Simulation summary

| Crystal | Symmetry | System | Method | Remark | Result | lab value |
|---|---|---|---|---|---|---|
| BaSrZrPbO6 | Pmm2 | - | GGA-PBE | doubtful | hole effective mass (harmonic mean over directions) 1.362 mₑ | - |
| BiAs3SeTe5 | Cm | on the lattice of BiSb3SeTe5 | DFT-LDA | - | total DOS at the Fermi energy 0.109 states/eV per atom | - |
| KPb2PCl2 | P-6m2 | - | r²SCAN | - | compression modulus 35 GPa | - |
| ordered Ge0.5Si0.5O2 | P2_1, no. 4 | +3% uniaxial strain along [100] | PBE+D3 | - | calculated smallest valence-to-conduction band gap at the same k-point 4.003 eV | - |
| GeSi3C | Cm, no. 8 | +3% biaxial strain in the (001) plane | r²SCAN | - | DOS within ~0.2 eV of E_F 0.032 states/eV per atom | - |
| BaSr2TiWO8 | R3m, no. 160 | - | GGA-PBEsol | doubtful | hole effective mass (harmonic mean over directions) 1.545 mₑ | - |
| In | Fm-3m, no. 225 | - | CHGNet 0.3.0 (machine-learned potential) | - | average volume per atom 27.8 A^3/atom | In (I4/mmm): volume 25.49 Å³/atom (diffraction) |
| hcp Cd | - | at 8 GPa | WC | - | DOS within ~0.2 eV of E_F 0.186 states/eV per atom; Fermi-surface average of v_F 15.04 10⁵ m/s; intraband plasma frequency ω_p (isotropic average) 8.264 eV; in-plane Drude plasma frequency 7.587 eV; unscreened plasma frequency along c 9.473 eV; ρ_0λ averaged over transport directions 11.72 10⁻¹⁶ Ω m² | - |
| calcite-type ScBO3 | - | -1% biaxial strain in the (11-20) plane | GGA-PBE | doubtful | electron effective mass m* 1.51 mₑ | - |
| Ga6S7 | P2_1/m, no. 11 | - | GGA-PBE | doubtful: it includes the strain energy of another functional's geometry | formation enthalpy -0.53 eV/atom | - |
| cubic Sr2MgWO6 | - | +1.2% biaxial strain in the (001) plane | r²SCAN | - | energy relative to the unstrained structure 2.884 meV per atom; average in-plane stress (tensile positive) 3.307 GPa | - |
| MnAl2O4 | Fd-3m | on the lattice of MnV2O4 | DFT-LDA | - | maximum atom-resolved spin moment 4.525 μB | unstrained MnAl2O4 (cubic, Fd-3m): ordered moment 3.91 μB (for Mn, 4.2 K) |
| ScSbSeTe2 | Imm2 | on the lattice of AsSbSeTe2 | GGA-PBEsol | - | DOS within ~0.2 eV of E_F 0.600 states/eV per atom | - |
| PdPtTe2 | P-3m1, no. 164 | at 1 GPa | GGA-PBE | - | DOS within ~0.2 eV of E_F 0.516 states/eV per atom | - |
| InGaSe3 | R32, no. 155 | - | HSE06+D3(BJ)-ATM | - | calculated energy band gap 0.00 eV | - |
| WMo3Te8 | Pmm2 | - | rev-vdW-DF2 | - | calculated energy band gap 0.69 eV | - |